According to DFT (LDA), rhombohedral BaTiO3 (R3m) (+1.6% biaxial strain in the (0001) plane, other dimensions held) has an energy relative to the unstrained cell of 7.501 meV/atom and a mean in-plane stress, positive in tension of 5.893 GPa.
According to TASK, tetragonal ordered Sn₀.₅Ge₂.₅N₄ (I4̄, no. 82) has an electron effective mass of 0.22 m_e.
At the DFT-PBE level, trigonal InGaAlSb₃ (P3m1, no. 156) shows a bulk modulus of 43 GPa.
According to DFT-r2SCAN, cubic ordered Cd₀.₅Zn₀.₅In₂O₄ (F4̄3m, no. 216) (uniaxial strain ∥ [001]: -0.75%) has an electron effective mass of 0.20 m_e.
At the SevenNet-l3i5 (machine-learned potential) level, Mn2ZrTiO6 (R3) shows an elastic constant C44 of 40.07 GPa, a Poisson's ratio (Hill average) of 0.349, a longitudinal speed of sound in a polycrystal of 6.686 km/s, a transverse speed of sound in a polycrystal of 3.222 km/s and an elastic Debye temperature of 471.3 K.
At the DFT-PBE level, orthorhombic Fe₅Ni₃ (Cmmm, no. 65) shows a magnetic moment of 1.88 μB/atom. When Fe0.625Ni0.375 (alloy) is measured, the saturation moment per atom is 1.914 μB (2 K, mean moment, mainly fcc).
At the PET-OMAD-S (machine-learned potential) level, CuAu-ordered Al₀.₅Ga₀.₅N shows a volume of 10.9 Å³/atom.
At the DFT-PBE level, tetragonal Sr₂Fe₂OS₂F₂ (I4/mmm, no. 139) shows a density of states within about 0.2 eV of the Fermi level of 0.402 states/eV per atom and a largest spin moment on one atom of 3.389 μB. In experiments on it, the ordered moment is 3.3 μB (for Fe, give or take 0.1, taking the structure to be a non-collinear two-k one, at 12 to 20 K, by neutron diffraction, on a powder).
According to PET-OMat-S (machine-learned potential), cubic Ni₂AgAl (Fm3̄m, no. 225) (lattice fixed to that of Ni₂GaAl) has a lowest optical phonon at the zone centre (negative if imaginary) of 198.9 cm⁻¹.
According to DFT-PBE, trigonal Ba₂TiVS₆ (P3̄m1, no. 164) (+1% (0001) biaxial strain) has a largest spin moment on one atom of 0.168 μB, an energy relative to the unstrained cell of 1.285 meV/atom and a mean in-plane stress, positive in tension of 0.982 GPa.
At the DFT-PBEsol level, L12 TiPt₃ (Pm3̄m, no. 221) (-1.2% (001) biaxial strain) shows a volume of 14.6 Å³/atom. When unstrained TiPt3 (Pm-3m) is measured, the volume is 14.80 Å³/atom (diffraction).
According to rev-vdW-DF2, orthorhombic ordered W₀.₂₅Mo₀.₇₅Te₂ (Imm2, no. 44) (-1% (010) biaxial strain) has a volume of 25.0 Å³/atom.